First-principles data

compound; space group; case; functional; electron-phonon interaction constant λ; experimental value
LaAg10Al2; Fmmm, #69; -; linear response in r²SCAN; 0.36; -
Mo4N3; Imm2, #44; -; linear response in r²SCAN; 0.81; -
Sc8C2N3; C2/m, #12; -; linear response in PBEsol; 0.54; -
Ti4TaN4; I4/m, #87; -; linear response in r²SCAN; 0.49; -
TiZn2Ge; P4/mmm, #123; -; linear response in r²SCAN; 0.21; -
Sc2InS; P6_3/mmc, #194; spin-orbit: if heavy; linear response in r²SCAN; 0.34; -
V8Ru; I4/mmm, #139; -; linear response in r²SCAN; 0.91; -
NiPdSi2; P2_1/m, #11; -; linear response in PBEsol; 0.29; -
Sc2MgO; R-3m; -; linear response in r²SCAN; 0.42; -
rock-salt scandium monosulfide; Fm-3m, #225; -; linear response in PBEsol; 0.72; electron–phonon coupling constant 0.61 (rocksalt, ceramic, by McMillan's formula, specific heat with McMillan formula)
C49 hafnium disilicide; -; -; linear response in r²SCAN; 0.25; -
Zr3GaN; Cmcm, #63; -; linear response in r²SCAN; 0.40; -
BaNb5O8; P4/m; -; linear response in r²SCAN; 0.38; -
ZrGa3; I4/mmm, #139; -; linear response in r²SCAN; 0.32; -
Ho3N2Se; P6_3/mmc, #194; -; linear response in PBEsol; 0.23; -
Y4AlSe3; Pm-3m, #221; -; linear response in r²SCAN; 0.21; -
hcp magnesium metal; P6_3/mmc, #194; -; linear response in r²SCAN; 0.23; electron–phonon coupling constant 0.28 (point-contact (transport-like) lambda, free-electron model, point-contact spectroscopy)
D011 nickel trialuminide; -; -; linear response in r²SCAN; 0.32; -
BaCd4Ge2; P4_2/mnm, #136; spin-orbit: if heavy; linear response in r²SCAN; 0.84; -
ordered Zr0.5Ti0.5C; R-3m, #166; -; linear response in r²SCAN; 0.22; -
TbNiGa; Pnma, #62; -; linear response in r²SCAN; 0.581; -
TiAs2; Pnnm; -; linear response in r²SCAN; 0.19; -
YZr3N4; Cmmm, #65; spin-orbit: if heavy; linear response in r²SCAN; 0.66; -
NiPt3Si4; P2_1/m, #11; -; linear response in r²SCAN; 0.36; -
Sc3Sb2Se; Immm, #71; -; linear response in r²SCAN; 0.23; -
Ca3Ga4; Immm, #71; -; linear response in r²SCAN; 0.43; -
Mg2ZrIn3; P4/mmm, #123; spin-orbit: if heavy; linear response in r²SCAN; 0.642; -
Y4MgAg3; Pmmm, #47; -; linear response in r²SCAN; 0.48; -
Au2HgIn2Sn; R3m, #160; -; linear response in r²SCAN; 0.59; -
Zr3ON; R-3, #148; -; linear response in r²SCAN; 0.64; -
ZrNb5C6; C2/m, #12; -; linear response in r²SCAN; 0.84; -
Li4BaPd2; P4_2/mnm, #136; -; linear response in r²SCAN; 0.26; -